{"compound": "Ru4CuAl5", "space_group": "P-6m2, No. 187", "method": "MACE-MPA-0 (machine-learned potential)", "mean atomic volume [Å3/atom]": 13.9}
{"compound": "RuAl2", "space_group": "I4/mmm, No. 139", "system": "at 5 gigapascals", "method": "TPSS", "mean atomic volume [Å3/atom]": 13.5}
{"compound": "2H-Au", "method": "PBE", "mean atomic volume [Å3/atom]": 17.9, "measured": "volume 17.77 Å³/atom (diffraction)"}
{"compound": "hcp Ni", "method": "r2SCAN", "mean atomic volume [Å3/atom]": 10.6, "measured": "Ni (Fm-3m): volume 10.94 Å³/atom (diffraction)"}